1. CoNiO4, sheet, uniaxial strain of -2% parallel to the shortest primitive vector: DFT-PBEsol lattice parameter along the a axis 2.732 Å, length of lattice vector b 4.855 Å, average nearest-neighbor distance 1.845 Å, thickness d from the bottommost to the topmost atom 1.882 Å, shortest center-to-vertex distance in the Ni coordination polyhedron 1.850 Å, distance from nickel to the furthest atom in its first coordination sphere 1.865 Å
2. Pt3SSe4Te, sheet, uniaxial strain of -0.8% parallel to the shortest primitive vector: DFT-PBE (remark: doubtful) electron affinity (EA) 4.60 eV
3. Ru2Si3WZr3 (space group Amm2, no. 38): DFT (LDA) density of states within about 0.2 eV of the Fermi energy 0.394 states/eV per atom
4. Co6GeSiSn (space group P-6, no. 174): MACE-MPA-0 (machine-learned potential) K0 155 GPa
5. SrO2 (strontium dioxide) (space group I41/amd, no. 141): DFT-PBEsol cell volume per atom 19.1 Å3/atom; vs experimental value: SrO2 (I4/mmm): volume 13.76 Å³/atom (diffraction)
6. Zn2PI (space group P3m1): PBE+D3(BJ) cell volume per atom 25.3 Å3/atom
7. Al3Co2 (space group R-3m, no. 166): EAM (force field) (remark: doubtful: it relaxed to a cell whose proportions differ from the given one's by over 8%) Hill shear modulus 43.43 GPa, VRH Young's modulus 112.6 GPa, C11 155.1 GPa, C12 63.33 GPa, C13 55.17 GPa, C33 170.4 GPa
8. Pb5STe4 (space group I4/mmm, no. 139), -1% (001) biaxial strain: DFT-r2SCAN electron band mass 0.20 m_0
9. Au3PdSn4 (space group P2/m, no. 10), -2% uniaxial deformation along [100]: DFT-PBE cell volume per atom 22.8 Å3/atom
10. InN4ScY2 (space group I-4m2, no. 119): DFT-PBEsol lowest zone-center optical phonon frequency (negative if imaginary) 56.91 cm^-1
11. Se5TaV (space group I4mm, no. 107), under 2 GPa pressure: DFT-PBEsol lattice parameter along the a axis 6.558 Å, cell length c 11.28 Å, mass per unit volume 4.293 g cm⁻³, average nearest-neighbor distance 2.302 Å, shortest center-to-vertex distance in the Ta coordination polyhedron 2.331 Å, distance from tantalum to the furthest atom in its first coordination sphere 2.434 Å
12. BeCo2O3 (space group Imm2, no. 44), -1% (001) biaxial strain: DFT-PBE largest single-site spin moment (m_max) 2.208 μB, strain energy per atom 1.003 meV per atom, average of the two in-plane principal stresses (tension taken as positive) -1.444 GPa
13. Mn3Cu7Sb3 (space group P63/m): DFT-PBE largest single-site spin moment (m_max) 3.180 μB
14. GeSn (space group P63mc, no. 186): DFT-r2SCAN (remark: without LO-TO splitting) highest-frequency Γ mode without LO–TO splitting 237 cm^-1
15. Co6NbTi (space group P4/mmm, no. 123), -2% uniaxial deformation along [001]: DFT-PBEsol calculated energy gap 0.00 eV
16. HfMo2W2Zr (space group Imm2, no. 44): PET-MAD-S 1.6 (machine-learned potential) Hill shear modulus 81.96 GPa, VRH Young's modulus 212.3 GPa
17. NbMoCSi (space group Pmm2): DFT (LDA) calculated energy gap 0.00 eV
18. layered perovskite dirubidium manganese tetrafluoride: DFT (LDA) heat of formation -2.80 eV atom⁻¹
19. PtPdSi (space group F-43m), +3% uniaxial strain along [001], other dimensions held: DFT-PBE average nearest-neighbor distance 2.510 Å, shortest center-to-vertex distance in the Pd coordination polyhedron 2.510 Å, distance from palladium to the furthest atom in its first coordination sphere 2.510 Å
20. Bi (elemental bismuth) (space group C2/m, no. 12): DFT-PBEsol density of states within about 0.2 eV of the Fermi energy 0.547 states/eV per atom
21. cubic perovskite CaNbO3 (space group Pm-3m, no. 221): DFT (LDA) K0 207 GPa
22. HfZr2TiN4 (space group C2): SevenNet-l3i5 (machine-learned potential) Hill shear modulus 126.1 GPa, VRH Young's modulus 325.7 GPa, max. Γ phonon freq. (computed cell) 694.4 cm^-1, energy relative to the Pmm2 ordering with 62% unlike pairs -4.243 meV per atom, Poisson's ratio (Voigt–Reuss–Hill average) 0.291, longitudinal wave velocity of the polycrystalline aggregate 7.165 km/s
23. Ge2SiSn (space group Cm, no. 8), -1% uniaxial deformation along [100]: DFT (LDA) cell volume per atom 23.9 Å3/atom
24. Cs2ClBr (space group P4/mmm), +2.4% biaxial strain in the (001) plane: DFT-HSE06 calculated minimum direct band gap 5.790 eV